formula & symmetry & case & theory & remark & result & measured \\
\hline
α-germanium selenide & Pnma, No. 62 & 2D sheet, layer count 1 & GLLB-SC & - & calculated band gap 2.08 eV & GeSe (Pnma): band gap = 1.26 eV (nanostructure, 4 layers, diffuse reflectance) \\
PtZn$_{2}$ & Fm$\bar{3}$m, No. 225 & Ni incorporated on the Pt sublattice, on 1 of 8 sublattice sites & GGA-PBE & - & density of states within about 0.4 eV of the Fermi level 0.325 states/eV per atom & - \\
tetragonal tungsten disilicide & - & (001) facet, 15.7 Å slab & GGA-PBEsol & doubtful: it includes the strain energy of another functional's geometry & surface energy 2.80 J/m² & - \\
In4Ga4SbAs3Bi4 & R3m & - & GGA-PBEsol & - & energy of formation 0.01 eV per atom & - \\
CuSeS & Pca21 & - & GGA-PBE & - & lattice constant a 6.005 Å; lattice constant b 6.018 Å; lattice constant c 6.010 Å; density 5.339 g/cm³; mean distance to the nearest neighbour 2.288 Å; shortest distance between two atoms 2.211 Å & - \\
zincblende copper(I) bromide & - & (110) facet, 6.1 Å slab & LDA & - & electron affinity 4.14 eV & - \\
Rb$_{3}$B$_{2}$Ta$_{3}$O$_{12}$ & P$\bar{6}$2m, No. 189 & - & SevenNet-l3i5+D3(BJ) (machine-learned potential) & - & shear modulus (Hill average) 72.90 GPa; Young's modulus (Hill average) 189.6 GPa; elastic constant C11 310.7 GPa; elastic constant C12 120.4 GPa; elastic constant C13 63.86 GPa; elastic constant C33 312.9 GPa & - \\
silver & R$\bar{3}$m, No. 166 & (11$\bar{2}$0) facet, 7.2 Å slab & r²SCAN+rVV10 & doubtful: the k-mesh, or the interpolation on it, may be too coarse & work function 4.16 eV & Ag (Fm-3m): work function = 4.26 eV (flagged relatively uncertain, photoemission) \\
ilmenite-type sodium niobate & R$\bar{3}$, No. 148 & neutral Nb-on-Na antisite defect, 40-site supercell, all Δμ = 0 relative to the elemental phases & MACE-MPA-0 (machine-learned potential) & - & defect formation energy 2.47 eV & - \\
FeNi$_{6}$Sb & P4/mmm, No. 123 & neutral Fe vacancy, 32-atom host supercell & GGA-PBEsol & - & mean outward shift of the defect site's first shell of neighbours -0.022 Å; largest shift of a host atom 0.059 Å & - \\
niobium diselenide & P6$_{3}$/mmc, No. 194 & 2D sheet, layer count 1 & r²SCAN+rVV10 & - & cleavage energy 0.38 J/m² & - \\
GeSiO$_{4}$ & Pmn2$_{1}$, No. 31 & (100) facet, 5.6 Å slab & HSE06@PBE & - & electron affinity 4.78 eV & - \\